Calculated properties

| crystal | space group | case | method | atomic volume [A^3/atom] | experiment |
|---|---|---|---|---|---|
| orthorhombic CuSn2Te3 | Immm, #71 | - | PET-OMat-S (machine-learned potential) | 28.1 | - |
| tetragonal IrSi4O10 | P4/ncc, #130 | - | vdW-DF2 | 14.1 | - |
| tetragonal AuInGeS4 | I-4, #82 | - | DFT (r2SCAN) | 24.1 | - |
| tetragonal Y2Pt4ZnGa3 | P-4m2, #115 | uniaxial strain ε = -3.6% along [110] | DFT (PBEsol) | 17.6 | - |
| orthorhombic Au2GeO3 | Imm2, #44 | - | DFT (PBEsol) | 14.8 | - |
| orthorhombic Mo2ReSnS8 | Pmm2, #25 | Pmm2-ordered, unlike-pair fraction 0% | rVV10 | 19.7 | - |
| orthorhombic Au5Al3 | Cmmm, #65 | - | r²SCAN+SOC | 16.3 | - |
| tetragonal ScPd2Ni | P4/mmm, #123 | ferromagnetic (001) planes stacked antiferromagnetically | DFT (PBEsol) | 14.3 | - |
| cubic MnRhCoGe | F-43m, #216 | - | PET-OMat-S (machine-learned potential) | 13.0 | - |
| hexagonal Ti2AlO | P63/mmc, #194 | - | PBEsol+U | 13.0 | - |
| rhombohedral Mg7CuO8 | R-3m, #166 | - | DFT (PBEsol) | 9.3 | - |
| K2NiF4-type dicalcium germanate | I4/mmm, #139 | ε_biax = +1.5% in the (001) plane | DFT (PBEsol) | 11.9 | unstrained Ca2GeO4 (Pnma): volume 14.46 Å³/atom (295 K, diffraction) |